Task: estimate the r2SCAN result for RbB2NbO6 (R-3).
Answer: average volume per atom 13.2 Å³/atom
Experiment gives RbB2NbO6 (Pc) a volume of 13.71 Å³/atom (diffraction).